Computed values

InAl5P6 [C222] by rMGGAC (remark: doubtful: the run may have ended in a false, metastable or unconverged electronic or spin state) -> computed VBM–CBM gap 2.26 eV
Na2PdS2 [Immm, No. 71] by r²SCAN+D3(BJ) -> formation energy per atom -1.05 eV/atom
LiSrSb [P63/mmc] by DFT (PBEsol) -> cell volume per atom 27.2 Å³ per atom; vs measured: LiSrSb (Pnma): volume = 27.29 Å³/atom (diffraction)
SnC [P4_2/mnm, No. 136], +1% uniaxial strain along [001], other dimensions held by DFT (r2SCAN) (remark: doubtful) -> orientationally averaged electronic relative permittivity ε_r,∞ 9.024, static refractive index n(0) averaged over directions 3.004
Ra2Mg4Se3S3 [C2] by DFT (PBEsol) -> orientationally averaged electronic relative permittivity ε_r,∞ 5.605, static refractive index n(0) averaged over directions 2.368
TcNiPdSe6 [P312, No. 149] by rev-vdW-DF2 (remark: doubtful: a missing or small moment may come from starting with too little spin, or none) -> DOS within ~0.2 eV of E_F 0.785 states/eV per atom, largest local magnetic moment (spin contribution) 0.000 Bohr magnetons
Cs2CaCd2S4 [C2/m] by DFT (r2SCAN) -> calculated density 4.151 g/cc, nearest-neighbor distance averaged over all atoms 2.787 Å, cell length a 16.05 Å, unit-cell edge length b 4.238 Å, c-axis length 8.142 Å, lattice angle β of the conventional cell 107.8 deg
ZnPSe3 [R-3, No. 148] by PBEsol+D3(BJ) -> cell volume per atom 21.4 Å³ per atom
CsRbBr2 [R-3m, No. 166], at 3 GPa by DFT (PBEsol) (remark: without LO-TO splitting) -> highest-frequency Γ mode without LO–TO splitting 114 cm⁻¹
Y2LuGaO [P4/mmm, No. 123], at 15 GPa by DFT (r2SCAN) -> cell length a 4.500 Å, c-axis length 4.372 Å, calculated density 8.227 g/cc, nearest-neighbor distance averaged over all atoms 2.402 Å, average of the 12 shortest interatomic distances from the Ga site 3.152 Å
Mg2SnZnO4 [Pmm2, No. 25] by rVV10 -> hole eff. mass (directional harmonic avg.) 0.885 m0, polycrystalline shear modulus in the Voigt-Reuss-Hill approximation 35.39 GPa, Young's modulus (Voigt–Reuss–Hill average) 92.60 GPa, VRH Poisson's ratio 0.308, speed of sound (longitudinal, polycrystalline) 5.078 km s⁻¹
CuAu-type InGaAs2 by PET-OMat-S+D3(BJ) (machine-learned potential) -> cell volume per atom 25.7 Å³ per atom
SiC [P4_2/mnm, No. 136], +1.6% biaxial strain in the (001) plane, other dimensions held by EDIP (force field) -> strain energy per atom 8.814 meV/atom, mean in-plane stress σ_∥ (positive = tensile) 7.690 GPa
Hf2ZrS2Se2Te2 [C2/m, No. 12] by r²SCAN+D3(BJ) -> mean bond length at the Hf site for 6-fold coordination 2.647 Å, mean bond length at the Zr site for 6-fold coordination 2.820 Å
In4Al2PBi5 [P3m1] by DFT (PBEsol) -> cell volume per atom 33.7 Å³ per atom
V4ZnAlN2 [P-6m2] by DFT (PBEsol) -> C33 332.3 GPa, C44 133.5 GPa, VRH Poisson's ratio 0.221, speed of sound (longitudinal, polycrystalline) 7.781 km s⁻¹, transverse acoustic velocity v_T in polycrystalline form 4.654 km s⁻¹, θ_D^el 682.0 K
Li2HfCl6 [R-3, No. 148], -2% uniaxial strain along [11-20] by r²SCAN+D3(BJ) -> cell volume per atom 22.0 Å³ per atom
stannite Cu2ZnSiTe4 [I-42m, No. 121], -1.2% biaxial strain in the (100) plane by DFT (PBEsol) -> cell volume per atom 25.7 Å³ per atom
Ba2N2H [C2/c, No. 15] by hybrid DFT (HSE06) -> lowest zone-center optical phonon frequency (negative if imaginary) 65.13 cm⁻¹
cubic Laves phase TiCo2, +3% biaxial strain in the (110) plane by MEAM (force field) (remark: without LO-TO splitting) -> highest-frequency Γ mode without LO–TO splitting 377 cm⁻¹
RbCs2NbO4 [I-42m] by DFT (PBEsol) -> lowest zone-center optical phonon frequency (negative if imaginary) 39.24 cm⁻¹, orientationally averaged electronic relative permittivity ε_r,∞ 2.853, static refractive index n(0) averaged over directions 1.689, birefringence (n_e − n_o) 0.043
GaBNP [P3m1, No. 156], -4.5% biaxial strain in the (10-10) plane, other dimensions held by GLLB-SC -> computed VBM–CBM gap 0.95 eV
ZrTe2 [R-3m, No. 166], +2.4% uniaxial strain along [11-20] by HSEsol+SOC -> DOS within ~0.2 eV of E_F 0.168 states/eV per atom, mean Fermi velocity ⟨v_F⟩ 4.672 10⁵ m/s
CdZn2SSe2 [Cm, No. 8] by DFT (PBEsol) -> electron effective mass 0.10 m0